KSbTeO6 (P312) by r²SCAN -> V/N 15.8 Å^3/atom
orthorhombic Zr2(PO4)3 (Pbcn) by r²SCAN -> V/N 15.1 Å^3/atom
orthorhombic EuY3 (Imm2) by r²SCAN -> V/N 34.9 Å^3/atom
trigonal MgGeWO6 (P-31c) by r²SCAN -> V/N 10.7 Å^3/atom
tetragonal Hf11Ga10 (I4/mmm) by r²SCAN -> V/N 18.5 Å^3/atom; vs experimental value: volume 18.54 Å³/atom (diffraction)
tetragonal ScTaPd6 (P4/mmm) by r²SCAN -> V/N 15.4 Å^3/atom
tetragonal Mg2TaPt3 (P4/mmm) by r²SCAN -> V/N 15.7 Å^3/atom
CrCo5P (P4/mmm) by r²SCAN -> V/N 11.0 Å^3/atom
K2Tb2ZrS6 (C2/m) by r2SCAN+rVV10 -> V/N 26.7 Å^3/atom
orthorhombic MnSbSe3 (Pnma) by r2SCAN+rVV10 -> V/N 23.8 Å^3/atom
Ti3PdPt2 (Cmmm) by r²SCAN -> V/N 15.4 Å^3/atom
monoclinic Sc4SiSe2S (P2/m) by r²SCAN -> V/N 19.8 Å^3/atom
KSr2AcS4 (P2/m) by r2SCAN+rVV10 -> V/N 28.4 Å^3/atom
triclinic C16H14FeN2O4S (P-1) by r2SCAN+rVV10 -> V/N 10.2 Å^3/atom
orthorhombic Sr2PtZn3 (Fmmm) by r²SCAN -> V/N 24.1 Å^3/atom
trigonal PdIrF6 (P-31c) by r²SCAN -> V/N 12.9 Å^3/atom
KAg3F4 (Pm-3n) by r²SCAN -> V/N 17.1 Å^3/atom
Mg2Pt (I4/mcm) by r²SCAN -> V/N 18.7 Å^3/atom
tetragonal Cu5SeS2 (I4/mmm) by r2SCAN+rVV10 -> V/N 15.5 Å^3/atom
C10H24N2O2 (P21) by r2SCAN+rVV10 -> V/N 7.4 Å^3/atom
rhombohedral CsK2PuF6 (R3) by r2SCAN+U -> V/N 22.3 Å^3/atom
tetragonal CaMg6MnO8 (P4/mmm) by r2SCAN+U -> V/N 10.2 Å^3/atom
monoclinic NaTaS6 (Cc) by r²SCAN -> V/N 21.6 Å^3/atom
monoclinic In2GaI5 (Cm) by r2SCAN+rVV10 -> V/N 44.5 Å^3/atom